DFT results

formula, space group, case, theory, remark, result, observed
ordered In0.2Ga0.8P0.6As0.4, R3m, -, PET-OMAD-S (machine-learned potential), -, E_f -0.31 eV per atom, -
Pb6S5Se, C2/m, -, DFT (r2SCAN), -, unit cell dimension a 7.358 Å; unit-cell parameter b 12.75 Å; cell length c 7.359 Å; density ρ 7.564 g/cm^3; average nearest-neighbor distance 2.979 Å; cell angle beta (conventional cell) 109.5 degrees, -
calcite (CaCO3), -, 5 GPa, DFT (PBEsol), -, Hill shear modulus 33.81 GPa; aggregate Young's modulus Y (VRH) 91.49 GPa; elastic stiffness constant C11 190.1 GPa; elastic stiffness constant C12 90.39 GPa; elastic stiffness constant C13 83.83 GPa, "CaCO3 (R-3c) at ambient pressure: C11 = 149.4 GPa (Brillouin spectroscopy); CaCO3 (calcite, R-3c) at ambient pressure: shear modulus = 32.28 GPa (298 K, Hill average from measured single-crystal stiffnesses, ultrasonic pulse), Young's modulus = 84 GPa (polycrystal, quasi-isotropic average), C12 = 57.1 GPa (single crystal, 298 K), C13 = 54.46 GPa (single crystal, 298 K)"
AlB3P4, Cm, "+1.6% biaxial strain in the (010) plane, other dimensions held", SCAN, -, calculated smallest direct gap 1.079 eV, -
NbPd, P4/mmm, -, DFT (r2SCAN), -, V/N 16.1 Å³ per atom, -
ZrSi4C5, I-4, -, hybrid DFT (HSE06), without LO-TO splitting, highest optical phonon frequency at Γ 823 cm-1, -
lead titanium tin oxide PbTi2SnO6, Amm2, "(001) in-plane biaxial strain of +3.6%, no out-of-plane cell relaxation", DFT (LDA), doubtful: it relaxed to a cell whose proportions differ from the given one's by over 8%, E_strain 32.83 meV/atom; mean in-plane stress σ∥ (positive = tensile) 10.82 GPa, -
wurtzite CdO, -, -, HISS, -, V/N 16.0 Å³ per atom, CdO (Fm-3m): volume = 12.94 Å³/atom (diffraction)
CdAl4As4Te, R3m, -, DFT (PBEsol), -, E_f -0.37 eV per atom, -
magnesium copper aluminum selenide Mg2CuAlSe4, I-42m, -, DFT (PBEsol), -, "minimum optical phonon frequency ω_min at the Γ point (imaginary modes negative) 61.99 cm-1; relative permittivity εr (electronic contribution, averaged over directions) 6.315; lattice thermal conductivity (κxx + κyy + κzz)/3 at room temperature 5.839 W/mK; κph(300 K) perpendicular to the c axis 6.079 W/mK; c-axis lattice thermal conductivity at room temperature 5.358 W/mK; directionally averaged lattice thermal conductivity at room temperature without isotope scattering 5.970 W/mK", -
MoCr7 intermetallic, I4/mmm, +2% (001) biaxial strain, DFT (PBEsol), -, "near-Fermi-level density of states (DOS, window half-width ≈ 0.2 eV) 0.754 states/eV per atom; E_strain 16.31 meV/atom; mean in-plane stress σ∥ (positive = tensile) 10.68 GPa", -
SnGeSiO6, P312, -1.5% (0001) biaxial strain, DFT (PBEsol), -, "minimum optical phonon frequency ω_min at the Γ point (imaginary modes negative) 204.5 cm-1; relative permittivity εr (electronic contribution, averaged over directions) 4.166; orientationally averaged refractive index in the long-wavelength limit 2.041; birefringence (ne − no) -0.016", -
SiO2, P21/c, -0.8% biaxial strain in the (001) plane, PET-OMAD-S (machine-learned potential), -, V/N 14.8 Å³ per atom, unstrained SiO2 (P3221): volume = 12.57 Å³/atom (diffraction)
In2BiSbTe4, P2/m, -, DFT (PBEsol), -, minimum optical phonon frequency ω_min at the Γ point (imaginary modes negative) 33.92 cm-1, -
CuC2N3, Cmcm, +1% (010) biaxial strain, HLE17, -, calculated smallest direct gap 3.776 eV, -
LiCd2InTe3Se, Cm, -, hybrid DFT (HSE06), -, V/N 32.5 Å³ per atom, -
Hg3Cd3SeTe5, P3m1, -, DFT (LDA), -, E_f -0.25 eV per atom, -
TiAgAu, I4mm, -, BEEF-vdW, -, "near-Fermi-level density of states (DOS, window half-width ≈ 0.2 eV) 0.599 states/eV per atom; average electron speed at the Fermi level 2.754 10⁵ m/s; spin polarization near the Fermi level 39.26 %; elastic stiffness constant C11 122.6 GPa; elastic stiffness constant C12 131.8 GPa; elastic stiffness constant C13 85.10 GPa", -
PbMgC2O6, R-3, -, hybrid DFT (HSE06), without LO-TO splitting, highest optical phonon frequency at Γ 1478 cm-1, -
scandium cobalt carbide ScCoC2, P4/nmm, -, DFT (r2SCAN), -, basal-plane resistivity due to electron-phonon scattering at room temperature 13.94 micro-ohm cm; c-axis resistivity due to electron-phonon scattering at room temperature 8.375 micro-ohm cm; electron-phonon coupling constant λ 0.104; electron mean free path (EMFP) at room temperature 29.94 nm, -
MgSc2Pd3 intermetallic, P4/mmm, -, TPSS, doubtful: it includes the strain energy of another functional's geometry, E_f -0.82 eV per atom, -
YCu4Ga2 intermetallic, I4/mmm, -, r²SCAN+SOC, -, V/N 14.6 Å³ per atom, -
HfNbN, Cmmm, -, r²SCAN-L, -, "near-Fermi-level density of states (DOS, window half-width ≈ 0.2 eV) 0.554 states/eV per atom", -
sodium gold titanium telluride NaAu3TiTe4, P-43m, -, hybrid DFT (HSE06), -, calculated smallest direct gap 1.836 eV, -
BaBi2ZrO6, R-3, at 4.5 GPa, HISS+SOC, -, calculated energy band gap 3.89 eV, -
GaSiO3, P-31m, "[0001], [11-20] shear strain component = +2.25%", r²SCAN+D4, without LO-TO splitting, highest optical phonon frequency at Γ 836 cm-1, -
magnesium lead iodide MgPb2I6, C2/m, -, PBEsol+SOC, -, calculated smallest direct gap 1.951 eV, -
KNaLi2S2, P4mm, -, hybrid DFT (HSE06), -, V/N 20.1 Å³ per atom, -
CsAuMgTe2, Cmme, +3% biaxial strain in the (010) plane, RS-DDH, -, calculated smallest direct gap 3.728 eV, -
Mg3TiAg4 intermetallic, P4/mmm, -, SOGGA, -, minimum optical phonon frequency ω_min at the Γ point (imaginary modes negative) 51.95 cm-1, -
ScZrTaO6, P42nm, "+2.4% biaxial strain in the (001) plane, other dimensions held", DFT (r2SCAN), doubtful: two programs disagree under PBEsol, E_strain 18.64 meV/atom, -
Ba4Au intermetallic, Pm-3m, -, DFT (PBEsol), doubtful, electron-phonon coupling constant λ 0.133; electron mean free path (EMFP) at room temperature 11.47 nm, -